compound	symmetry	system	theory	remark	result	experiment
3-fold coordinated fluorine atom in a 2 nm HfO2 dielectric (1.1 nm SiO2 underlayer, +0.2 V dipole)	-	-	HSE06 trap levels in a Markov noise model with charge-sheet steps	-	log₁₀ of the random telegraph noise (RTN) in µV 1.93	-
L21 Ni2HfAl	-	-	r²SCAN	-	heat of formation -0.64 eV atom⁻¹	formation enthalpy = -232.8 kJ/mol (high-temperature direct synthesis calorimetry)
pyrochlore-type PbTiO3	-	(111) slab	r2SCAN+rVV10	perhaps lowered by a distortion	surface energy per unit area 0.61 J/m2	-
orthorhombic BeSiN2	Pna21	-	HSE06	-	calculated band gap 6.49 eV	-